compound  space group  case  functional  remark  result  experimental value
GeSb2Te4  Pnma  -  a learned potential, on a structure that the potential relaxed and DFT didn't  -  volume by a learned potential, on a structure that it relaxed and DFT didn't 30.85 Å³ per atom; formation energy by a learned potential, on a structure that it relaxed and DFT didn't -0.072 eV per atom; energy above rivals by a learned potential, on a structure that it relaxed and DFT didn't 41 meV per atom  GeSb2Te4 (phase not stated): formation enthalpy -92 kJ/mol
Ge2SiO6  P42/mnm, No. 136  -  r²SCAN  -  shear modulus 171 GPa; Young's modulus 423 GPa  -
GaIrSe3  R3m, No. 160  -  r²SCAN+rVV10  -  computed least direct gap 1.31 eV  -
Ba3Lu2Y2O9  R3, No. 146  -  r²SCAN  -  volume 17 Å³/atom  -
CsZnP  Cmcm, No. 63  -  HSE  -  formation energy -0.4 eV/atom  -
MgSi2C2  R-3m, No. 166  (0001) facet  r²SCAN  may be polar  surface energy 2.3 J/m2  -
KZnP  P63/mmc  -  r²SCAN+rVV10  -  density 3.16 g/cm³; energy above competing phases -103 meV/atom; cohesive energy 2.63 eV/atom  -
TiTaRe2  Fm-3m, No. 225  gap: HSE06, wavelength: 365, period: 100, width: 30, height: 150  PBEsol, with independent particles  -  film's refractive index n at 365 nm 4.20; film's extinction coefficient k at 365 nm 3.25  -
Gd4Al4O11  Pm, No. 6  (121) facet  r²SCAN  -  surface energy 1.5 J/m2  -
YB2C  Pbam, No. 55  -  r²SCAN  -  volume 11 Å³/atom  -
CsCdInSb2  P3m1  -  r²SCAN+rVV10  -  bulk modulus 28 GPa  -
ordered Cd0.25Zn0.75Se  Pmn21, No. 31  -  HSE  -  computed band gap 2.2 eV  Cd0.25Zn0.75Se (alloy, F-43m): band gap 2.46 eV (film, 15 K, photoluminescence)
AgMg2AlTe4  I-4, No. 82  wavelength: 355, thickness: 2000, diameter: 80, bias: 5, gap: HSE06, bands: semilocal  HSE06, with r²SCAN's spin-orbit correction  -  computed band gap in the photodiode 2.31 eV  -
Rb2Sn4TeI8  I4/m, No. 87  -  HSEsol  -  magnetic moment 0.0 μB/atom  -
RhTiSbO6  P42nm, No. 102  -  r²SCAN+U  -  mean linear thermal expansion at 300 K in the full quasi-harmonic approximation by r2SCAN+U 3.8 10⁻⁶/K; share of the positive part of the expansion at 300 K that modes with a negative Grüneisen parameter cancel, by r2SCAN+U 6 %; ratio of the lattice thermal conductivity to the linear expansion at 300 K in r2SCAN+U 5.94 MW/m  -
LuBiGa2Mo2O12  Pc, No. 7  -  r²SCAN+U  -  density 7.24 g/cm³; energy above competing phases 45 meV/atom  -